Calculated properties

DFT (PBEsol) gives Cu2NiSnSe4 [I-4] a lattice constant a of 5.540 Å, a lattice constant c of 11.19 Å, a density of 6.000 g/cm³, a mean distance to the nearest neighbour of 2.353 Å, a shortest distance from Sn to its first shell of neighbours of 2.615 Å and a longest distance from Sn to its first shell of neighbours of 2.615 Å. In the lab, it shows a = 5.665, c = 11.34 Å (powder X-ray diffraction).
DFT (PBEsol) predicts that InTe [Fm-3m] has a lattice constant a of 6.157 Å, a density of 6.899 g/cm³ and a mean distance to the nearest neighbour of 3.079 Å. In the lab, it shows a = 6.177 Å (298 K). In the lab, InTe (tetragonal, I4/mcm) shows a density of 6.29 g/cm³.
DFT (PBEsol) predicts that 10H-SiC [P3m1] (uniaxial [0001] strain of -2.4%) has a lattice constant a of 3.092 Å, a lattice constant c of 24.62 Å, a density of 3.266 g/cm³, a mean distance to the nearest neighbour of 1.865 Å, a shortest distance from C to its first shell of neighbours of 1.863 Å and a longest distance from C to its first shell of neighbours of 1.884 Å. Measurements on unstrained SiC (10H, P3m1) find a = 3.08, c = 25.18 Å. Measurements on unstrained SiC (α, P63mc) find a density of 3.2 g/cm³ (ceramic, sintered).
DFT (PBE) predicts that LaYAl2O6 [R32] has a lattice constant a of 5.362 Å, a lattice constant c of 13.00 Å, a density of 5.813 g/cm³, a mean distance to the nearest neighbour of 2.003 Å, a shortest distance from La to its first shell of neighbours of 2.407 Å and a longest distance from La to its first shell of neighbours of 2.407 Å.
DFT (PBEsol) predicts that rhombohedral Zn$_{2}$HfSnO$_{6}$ [R3] has a lattice constant a of 5.272 Å, a lattice constant c of 14.19 Å, a density of 7.644 g/cm³ and a mean distance to the nearest neighbour of 2.002 Å.
rev-vdW-DF2 predicts that tetragonal ZnSnO$_{2}$ [P4mm] has a lattice constant a of 3.888 Å, a lattice constant c of 17.12 Å, a density of 5.546 g/cm³ and a mean distance to the nearest neighbour of 2.076 Å.
PBE+D3(BJ) gives trigonal CuP$_{2}$SbSe$_{6}$ [P$\bar{3}$1c] a lattice constant a of 6.470 Å, a lattice constant c of 12.88 Å, a density of 5.128 g/cm³, a mean distance to the nearest neighbour of 2.327 Å, a shortest distance from Se to its first shell of neighbours of 2.215 Å and a longest distance from Se to its first shell of neighbours of 2.215 Å.
DFT-LDA gives orthorhombic Ta$_{2}$O$_{5}$ [Cmmm] (-1.6% (001) biaxial strain) a lattice constant a of 3.760 Å, a lattice constant b of 12.74 Å, a lattice constant c of 3.856 Å, a density of 7.944 g/cm³, a mean distance to the nearest neighbour of 1.906 Å and a shortest distance from O to its first shell of neighbours of 1.866 Å. Measurements on unstrained Ta2O5 (phase not stated) find a density of 8.02 g/cm³.
PBE+U predicts that orthorhombic BeCoCrO$_{4}$ [Pnma] has a lattice constant a of 9.821 Å, a lattice constant b of 5.648 Å and a lattice constant c of 4.512 Å.
DFT (PBEsol) gives trigonal Ta$_{2}$N [P$\bar{3}$m1] (uniaxial [0001] strain of -1.2%) a lattice constant a of 3.096 Å, a lattice constant c of 4.763 Å, a density of 15.78 g/cm³, a mean distance to the nearest neighbour of 2.156 Å, a shortest distance from Ta to its first shell of neighbours of 2.156 Å and a longest distance from Ta to its first shell of neighbours of 2.156 Å. As measured, unstrained Ta2N (Mo2C type, pseudohexagonal, P-3m1) has a = 3.048, c = 4.918 Å. As measured, unstrained Ta2N (hexagonal) has a density of 15.78 g/cm³.
DFT (PBEsol) gives MgZn3O4 [P3m1] (+2% uniaxial strain along [0001]) a lattice constant a of 3.231 Å, a lattice constant c of 10.57 Å, a density of 4.942 g/cm³, a mean distance to the nearest neighbour of 1.977 Å, a shortest distance from O to its first shell of neighbours of 1.964 Å and a longest distance from O to its first shell of neighbours of 1.993 Å.
DFT (PBEsol) gives Zr3Nb2O10 [C2/m] a lattice constant a of 11.78 Å, a lattice constant b of 3.557 Å, a lattice constant c of 8.683 Å, a density of 6.508 g/cm³, a mean distance to the nearest neighbour of 2.153 Å and a β of the conventional cell of 119.7 °.
DFT (PBE) gives Tb2Fe2Zn3Sb [Cmcm] a lattice constant a of 4.328 Å, a lattice constant b of 16.04 Å and a lattice constant c of 8.787 Å.
r2SCAN meta-GGA gives Ag2CuSn [P3m1] (at 10 GPa) a lattice constant a of 2.961 Å, a lattice constant c of 8.704 Å, a density of 9.997 g/cm³, a mean distance to the nearest neighbour of 2.683 Å, a shortest distance from Sn to its first shell of neighbours of 2.687 Å and a longest distance from Sn to its first shell of neighbours of 2.961 Å.
DFT (PBE) predicts that trigonal ScGaN$_{2}$ [P3m1] (under 3 GPa pressure) has a lattice constant a of 3.371 Å, a lattice constant c of 5.255 Å, a density of 4.583 g/cm³, a mean distance to the nearest neighbour of 1.994 Å and a mean distance from the Ga site to its 4 nearest neighbours of 2.006 Å.
DFT (PBE) gives FeCoPtNi [Pmmm] (-0.75% biaxial strain in the (001) plane) a lattice constant a of 3.617 Å, a lattice constant b of 3.635 Å, a lattice constant c of 3.762 Å, a density of 12.38 g/cm³, a mean distance to the nearest neighbour of 2.564 Å and a shortest distance from Ni to its first shell of neighbours of 2.564 Å.